DFT results

Q: What does HSEsol give for In2Se2S (space group I41md)?
A: The cell volume per atom is 33.0 A^3/atom.

Q: What does PBE give for LiLaO2 (space group P21/c, no. 14)?
A: The cell volume per atom is 13.3 A^3/atom.

Q: What does r2SCAN give for Sc2NbB6 (space group P6/mmm, no. 191)?
A: The cell volume per atom is 9.6 A^3/atom.

Q: What does r2SCAN+U+rVV10 give for Zn3MnO4 (space group P3m1)?
A: The cell volume per atom is 12.1 A^3/atom.

In the lab, FeSO4 (Pnma) shows a volume of 11.81 Å³/atom (293 K, diffraction).
Q: What does r2SCAN+U give for α-FeSO4?
A: The cell volume per atom is 11.6 A^3/atom.

Task: estimate the r2SCAN result for ThCl2F2 (space group I41/amd).
Answer: cell volume per atom 22.0 A^3/atom

Task: estimate the PBE result for CsNdZnSe3 (space group Cmcm, no. 63).
Answer: cell volume per atom 32.9 A^3/atom

Experiment gives LaGe (Cmcm) a volume of 26.46 Å³/atom (diffraction).
Q: What does r2SCAN give for LaGe (space group Cmcm, no. 63)?
A: The cell volume per atom is 26.9 A^3/atom.

Task: estimate the r2SCAN+rVV10 result for Tl2Cu3Pd2PtO8 (space group Pmm2).
Answer: cell volume per atom 11.8 A^3/atom

In experiments on CsBF4 (Pnma), the volume is 18.14 Å³/atom (diffraction).
Q: What does r2SCAN0 give for CsBF4 (space group I41/amd, no. 141)?
A: The cell volume per atom is 16.9 A^3/atom.

Task: estimate the r2SCAN result for MnFe2Co2 (space group R-3m, no. 166).
Answer: cell volume per atom 11.8 A^3/atom

Q: What does r2SCAN give for LiAlS2 (space group Pna21, no. 33)?
A: The cell volume per atom is 19.9 A^3/atom.

Task: estimate the r2SCAN result for Co3Al2Si2 (space group Cmmm, no. 65).
Answer: cell volume per atom 11.8 A^3/atom

Q: What does r2SCAN+U give for K2FeO3 (space group C2/c, no. 15)?
A: The cell volume per atom is 15.3 A^3/atom.

Q: What does r2SCAN give for ZnMnS2 (space group P3m1, no. 156)?
A: The cell volume per atom is 20.5 A^3/atom.

In the lab, LiHS (Ama2) shows a volume of 15.90 Å³/atom (diffraction).
Q: What does HSE06 give for LiHS (space group Ama2, no. 40)?
A: The cell volume per atom is 15.8 A^3/atom.

Q: What does r2SCAN give for ZrNiAl2 (space group Cmcm, no. 63)?
A: The cell volume per atom is 15.6 A^3/atom.

Task: estimate the r2SCAN result for RhNbO4 (space group C2/m, no. 12) (spin-paired calculation).
Answer: cell volume per atom 11.2 A^3/atom

Q: What does r2SCAN+rVV10 give for AgAuBr2 (space group P-42m)?
A: The cell volume per atom is 27.0 A^3/atom.

Q: What does r2SCAN give for Ca2CrReO6 (space group Fm-3m, no. 225)?
A: The cell volume per atom is 11.4 A^3/atom.

Q: What does HSE06 give for Sr2CuO2F2 (space group I4/mmm)?
A: The cell volume per atom is 14.4 A^3/atom.

As measured, Co3O4 (Fd-3m) has a volume of 9.43 Å³/atom (301 K, diffraction).
Q: What does r2SCAN+U give for Co3O4 (space group I-4)?
A: The cell volume per atom is 13.2 A^3/atom.

Task: estimate the r2SCAN+U result for Ni9O10 (space group C2/m, no. 12).
Answer: cell volume per atom 9.4 A^3/atom

Task: estimate the r2SCAN+D4 result for BiSb3O4Br4 (space group Amm2).
Answer: cell volume per atom 20.5 A^3/atom